{"formula": "Cu₂MgS₂Se₂Si", "sg": "Pmn2₁", "xc": "HSE06", "ΔE_f [eV atom⁻¹]": -0.76}
{"formula": "AgP15", "sg": "P-1", "xc": "r2SCAN+rVV10", "shear modulus of elasticity [GPa]": 22, "Young's modulus [GPa]": 54}
{"formula": "Hf3V2Ge3", "sg": "P63/mcm", "case": "(10-11) surface", "xc": "r2SCAN", "workfunction [eV]": 3.75}
{"formula": "Mn2FeGa3", "sg": "Cmce", "xc": "r2SCAN", "lowest antisite pair formation energy [eV]": 0.01}
{"formula": "β-NNb₂", "sg": "P3̄1m", "case": "without spin polarization", "xc": "r2SCAN", "ΔE_f [eV atom⁻¹]": -1.05, "experimental value": "NNb2 (P-31m): formation enthalpy -255.6 kJ/mol (298.15 K, combustion bomb calorimetry)"}
{"formula": "Pt₅Rh₄ (301) surface", "sg": "I4/mmm", "xc": "r2SCAN", "workfunction [eV]": 5.38}
{"formula": "S₃Sr₂Zn", "sg": "Pnma", "xc": "r2SCAN+rVV10", "ΔE_f [eV atom⁻¹]": -1.96}
{"formula": "FeAu", "sg": "P4/mmm", "xc": "r2SCAN", "ΔE_f [eV atom⁻¹]": 0.11}